{"compound": "bismuth scandate (BiScO3)", "space_group": "R-3", "method": "r2SCAN+D3(BJ)", "theoretical band-gap energy [eV]": 2.75}
{"compound": "BaSrMg", "space_group": "F-43m", "system": "on the lattice of BaSrIn", "method": "rSCAN", "theoretical band-gap energy [eV]": 0.00}
{"compound": "HgPbS2", "space_group": "P-4m2", "method": "PBEsol", "theoretical band-gap energy [eV]": 0.43}
{"compound": "Mg4IrPtAl2", "space_group": "P-6m2", "method": "HSE06", "theoretical band-gap energy [eV]": 0.00}
{"compound": "Rb2PdC2", "space_group": "P-3m1", "method": "HSE06", "theoretical band-gap energy [eV]": 2.45, "expt.": "optical gap 2.77 eV (at the absorption edge's inflection point, at an unstated temperature, by diffuse reflectance, on a powder)"}
{"compound": "BSi2As", "space_group": "I-42d", "system": "+1% biaxial strain in the (100) plane, other dimensions held", "method": "PBEsol", "theoretical band-gap energy [eV]": 0.00}
{"compound": "GeSi5", "space_group": "Imm2", "method": "HSE03", "theoretical band-gap energy [eV]": 0.95}
{"compound": "magnesium molybdate (MgMoO4)", "space_group": "I4_1/a", "method": "GW (G0W0@HSE06)", "theoretical band-gap energy [eV]": 4.44, "expt.": "MgMoO4 (C2/m): optical gap 4.97 eV (the energy at which the edge's Urbach tails converge, from 100 to 500 K, by optical absorption, on a single crystal)"}
{"compound": "BeCu2BrCl3", "space_group": "Cm", "system": "-2.4% biaxial strain in the (010) plane", "method": "HSE06", "theoretical band-gap energy [eV]": 3.88}
{"compound": "BiAlSb2S6", "space_group": "R3m", "method": "r2SCAN+D3(BJ)", "theoretical band-gap energy [eV]": 0.97}
{"compound": "Cu2ZnGeS3Te", "space_group": "Cm", "method": "HISS+SOC", "theoretical band-gap energy [eV]": 1.74}
{"compound": "KCuF2", "space_group": "R-3m", "method": "evGW0@r2SCAN", "theoretical band-gap energy [eV]": 5.45}
{"compound": "Cs2K2ZnBiP", "space_group": "R3m", "method": "HSE06", "theoretical band-gap energy [eV]": 1.09}
{"compound": "In2GaAsSb2", "space_group": "Cm", "method": "HSE06", "theoretical band-gap energy [eV]": 0.00}
{"compound": "Ga3AlAsN3", "space_group": "Pm", "method": "r2SCAN+SOC", "theoretical band-gap energy [eV]": 0.00}
{"compound": "HgCd3S3Se", "space_group": "R3m", "system": "on the lattice of HgZn3S3Se", "method": "B3LYP", "theoretical band-gap energy [eV]": 1.70}
{"compound": "LiSn2I5", "space_group": "C2", "method": "AM05", "theoretical band-gap energy [eV]": 1.21}
{"compound": "lutetium (Lu)", "space_group": "P6_3/mmc", "system": "+1% biaxial strain in the (11-20) plane", "method": "HSE06", "theoretical band-gap energy [eV]": 0.00, "expt.": "unstrained Lu (P63/mmc): band gap 0 eV (a metal, no gap)"}
{"compound": "potassium hexafluorotantalate (KTaF6)", "space_group": "P4_2/mcm", "method": "r2SCAN", "theoretical band-gap energy [eV]": 7.10}
{"compound": "Ca3W2N6", "space_group": "I4/mmm", "system": "-3.6% biaxial strain in the (001) plane, other dimensions held", "method": "r2SCAN", "theoretical band-gap energy [eV]": 0.00}
{"compound": "Sc2Si", "space_group": "P6_3/mmc", "method": "HSE06", "theoretical band-gap energy [eV]": 0.00}
{"compound": "LaZn2", "space_group": "P6/mmm", "method": "HISS", "theoretical band-gap energy [eV]": 0.00}
{"compound": "1T-CrTe2", "space_group": "P-3m1", "method": "LDA (VWN)", "theoretical band-gap energy [eV]": 0.00}
{"compound": "SrCa2SSe2", "space_group": "Immm", "system": "-2.4% biaxial strain in the (001) plane", "method": "DD-RSH-CAM+SOC", "theoretical band-gap energy [eV]": 3.37}
{"compound": "MoO2Cl2", "space_group": "Cc", "method": "B1WC", "theoretical band-gap energy [eV]": 3.16}
{"compound": "IrGaAl2", "space_group": "Cmcm", "method": "HISS", "theoretical band-gap energy [eV]": 0.00}
{"compound": "BaSrMgB2S6", "space_group": "Cm", "method": "HSE06", "theoretical band-gap energy [eV]": 2.61}
{"compound": "KAlSbH", "space_group": "R3m", "method": "HSE06", "theoretical band-gap energy [eV]": 2.39}
{"compound": "AlB2-type ScZn2", "system": "-1% biaxial strain in the (0001) plane", "method": "rSCAN", "theoretical band-gap energy [eV]": 0.00}
{"compound": "Al4Se4BrClI2", "space_group": "P1", "system": "on the lattice of Al4Te4BrClI2", "method": "SCAN0", "theoretical band-gap energy [eV]": 3.69}
{"compound": "Sn2Ge3", "space_group": "C2/m", "method": "HSE06", "theoretical band-gap energy [eV]": 0.00}
{"compound": "RbTlI2", "space_group": "R3m", "method": "HSE06", "theoretical band-gap energy [eV]": 3.67}